Calculated properties

We ran MACE-MPA-0+D3(BJ) (machine-learned potential) on Li4Bi2NbSbO12 [Imm2] and found that its cell volume per atom is 15.0 Å3/atom.
We ran PBEsol on CoNiGe2Si2 [R3m] and found that its cell volume per atom is 13.7 Å3/atom.
When InSn [Cmme] is calculated with r2SCAN, the cell volume per atom is 27.0 Å3/atom.
We ran LDA on TaWMoP3 [Pm] and found that its cell volume per atom is 14.5 Å3/atom.
When ordered ScAs0.75P0.25 [Pm-3m] is calculated with r2SCAN, the cell volume per atom is 20.2 Å3/atom.
When 2H-tungsten disulphide is calculated with rev-vdW-DF2, the cell volume per atom is 18.0 Å3/atom. In experiments on it, the volume is 17.68 Å³/atom (diffraction).
We ran PET-OMAD-S (machine-learned potential) on In2CS [R3m] and found that its cell volume per atom is 20.6 Å3/atom.
When NbMo2S6 [Cm] is calculated with GFN1-xTB (tight binding), the cell volume per atom is 16.9 Å3/atom.
When La2MnFeSi2 [P-4m2] is calculated with PBEsol, the cell volume per atom is 19.4 Å3/atom.
When ordered InSe0.5S0.5 [P63mc] is calculated with PBE+D3(BJ), the cell volume per atom is 27.7 Å3/atom.
We ran non-SCC DFTB (tight binding) on orthorhombic tridymite (silicon dioxide) [C2221] and found that its cell volume per atom is 13.9 Å3/atom. As measured, it has a volume of 15.08 Å³/atom (diffraction).
We ran r2SCAN on Cs2PbCdBrCl5 [Pmmm] and found that its cell volume per atom is 33.6 Å3/atom.
We ran r2SCAN on K2PtC2 [P-3m1] and found that its cell volume per atom is 23.7 Å3/atom.
When wulfenite (PbMoO4) [I41/a] is calculated with r2SCAN+rVV10, the cell volume per atom is 14.7 Å3/atom. In the lab, PbMoO4 (I41/a) shows a volume of 14.88 Å³/atom (diffraction).
When Ta2NbTe6 [C2/m] is calculated with PET-MAD-S 1.6 (machine-learned potential), the cell volume per atom is 28.4 Å3/atom.
When Bi2Sb2SeS3Te2 [Pm] is calculated with PBE+D3(BJ), the cell volume per atom is 27.7 Å3/atom.
We ran PBE on ordered Ba0.5Sr0.5F2 [R-3m] and found that its cell volume per atom is 18.7 Å3/atom.
We ran PBE on Ba3Ti2SnO9 [Cmmm] and found that its cell volume per atom is 13.6 Å3/atom.
We ran GFN1-xTB (tight binding) on Ga2Al2PAs3 [Amm2] and found that its cell volume per atom is 22.5 Å3/atom.
When SnPtS2Se2 [Pm] is calculated with rev-vdW-DF2, the cell volume per atom is 22.3 Å3/atom.
When MgZn5O6 [P31m] is calculated with SevenNet-l3i5 (machine-learned potential), the cell volume per atom is 12.4 Å3/atom.
When Mg2WMoO8 [C2] is calculated with PET-OMat-S (machine-learned potential), the cell volume per atom is 13.4 Å3/atom.
We ran PET-OMAD-S (machine-learned potential) on hcp elemental silver and found that its cell volume per atom is 16.6 Å3/atom. Experiment gives Ag (P63/mmc) a volume of 17.81 Å³/atom (diffraction).
When CuGaOS [P3m1] is calculated with MACE-MPA-0 (machine-learned potential), the cell volume per atom is 15.5 Å3/atom.